Calculated properties

hexagonal sodium antimonide (space group #194), biaxially strained by +2.4% in the (11-20) plane by revPBE => average volume per atom 32 Å^3/atom; vs experimental value: unstrained Na3Sb (P63/mmc): volume 29.48 Å³/atom (diffraction)
GaB5N4P2 (space group Amm2), at 2 GPa by GFN1-xTB (tight binding) => average volume per atom 12 Å^3/atom
GaAlO3 (space group R3c), at 10 GPa by MACE-MPA-0 (machine-learned potential) => average volume per atom 9 Å^3/atom
rhombohedral Al7PAs6 (space group #146) by GGA-PBEsol => average volume per atom 22 Å^3/atom
orthorhombic Zr2PbBaO6 (space group #25), uniaxially strained by +0.5% along [010] by SevenNet-0 (machine-learned potential) => average volume per atom 15 Å^3/atom
HfMg (space group Cmcm) by r2SCAN meta-GGA => average volume per atom 22 Å^3/atom
PbO (space group Pmn21), +0.75% biaxial strain in the (010) plane by r2SCAN+rVV10 => average volume per atom 19 Å^3/atom; vs experimental value: unstrained PbO (P4/nmm): volume 19.67 Å³/atom (182 K, diffraction)
rhombohedral GeTiO3 (space group #148) by GGA-PBEsol => average volume per atom 14 Å^3/atom
cubic InAlLi2I6 (space group #225) by GGA-PBE => average volume per atom 43 Å^3/atom
In2NP (space group P3m1), +0.8% biaxial strain in the (10-10) plane by DFT-LDA => average volume per atom 20 Å^3/atom
InTaAs2Cl2 (space group Pm) by PBE+D3(BJ) => average volume per atom 26 Å^3/atom
monoclinic Re3Nb (space group #10) by GGA-PBEsol => average volume per atom 15 Å^3/atom